Within r2SCAN+D3(BJ), the point defect V_I× (site 2 of 2) in rhombohedral KNa2ScI6 [R3] (30 atoms per supercell, pure elements as reference) (remark: doubtful: it includes the strain energy of another functional's geometry) is found to have an E_form of 3.23 eV.

Within HISS, a nanosheet of monoclinic Hf2Zr2SnS10 [C2/m] (number of layers: 1) is found to have an electron affinity (EA) of 5.35 eV.

Within PBEsol+U, willemite-type Zn2GeO4 is found to have a calculated largest spacing between adjacent energy levels near the Fermi level of 2.286 eV and a calculated ε(lowest unoccupied) − ε(highest occupied) of 2.286 eV. As measured, it has a band gap of 4.68 eV.

Within HSE06, tetragonal YbNi4P2(001) [P4_2/mnm] (thickness t = 7.1 Å) is found to have a calculated band gap of 0.00 eV. As measured, bulk YbNi4P2 (P42/mnm) has a band gap of 0 eV (a metal, no gap).

Within vdW-DF3-opt1, hexagonal Mo3Ru2Ni(11-20) [P-6m2] (thickness t = 8.2 Å) is found to have a calculated band gap of 0.00 eV.

The point defect Si_Al in rhombohedral Sc2Co3Al [R-3m] (1/4 substitution) was studied in BLYP (remark: doubtful: it includes the strain energy of another functional's geometry), where its substitution energy E_sub equals -0.37 eV.

Within r2SCAN+D3(BJ), trigonal Hf4S3Se4Te [P3m1] is found to have a DOS near E_F (about ±0.4 eV) of 0.185 states/eV per atom.

Within HSE06, a neutral Sn vacancy in BaAu2AlSn [P4/nmm] (30-atom cell, from the pure elements) (remark: doubtful: it includes the strain energy of another functional's geometry) is found to have an E_form of 0.78 eV.

tetragonal TaAu2Cu [P4mm] was studied in PBEsol, where its Debye temperature (elastic) equals 225.5 K.

The point defect Au_B in cubic AgBC4N4 [P-43m] (1/4 substitution) was studied in EV93, where its calculated largest spacing between adjacent energy levels near the Fermi level equals 2.966 eV and its calculated ε(lowest unoccupied) − ε(highest occupied) equals 2.966 eV.

Within SOGGA, the point defect Cd_Zn in tetragonal spinel ZnV2O4 (1/4 substitution) (remark: not the ground state) is found to have a DOS near E_F (about ±0.4 eV) of 0.625 states/eV per atom, a spin polarization near the Fermi level of 81.32 %, a total spin magnetic moment of the cell of 15.81 Bohr magnetons and a largest local magnetic moment (spin contribution) of 1.824 Bohr magnetons.

The point defect C_i× in tetragonal Nb5Pd2 [I4/mmm] (35-atom supercell) was studied in HSEsol, where its DOS near E_F (about ±0.4 eV) equals 0.668 states/eV per atom.

A nanosheet of rhombohedral ScBr3 [R-3] (4 ML) was studied in r2SCAN+D3(BJ), where its ionization energy equals 7.56 eV.

Within HSE06, the point defect S_i× in monoclinic Hg2Zn2S3Se [Cm] (32-atom supercell) is found to have a maximum change in position of a host atom of 1.091 Å.

Within MACE-MPA-0 (machine-learned potential), rhombohedral Ag3AsO4 [R3c] is found to have an average volume per atom of 15.5 Å³ per atom. As measured, Ag3AsO4 (P-43n) has a volume of 14.31 Å³/atom (diffraction).

Within TM, monoclinic RuO2(001) [C2/m] (thickness t = 10.8 Å) is found to have a work function Φ of 5.42 eV. As measured, RuO2 (P42/mnm) has a work function of 4.8 eV.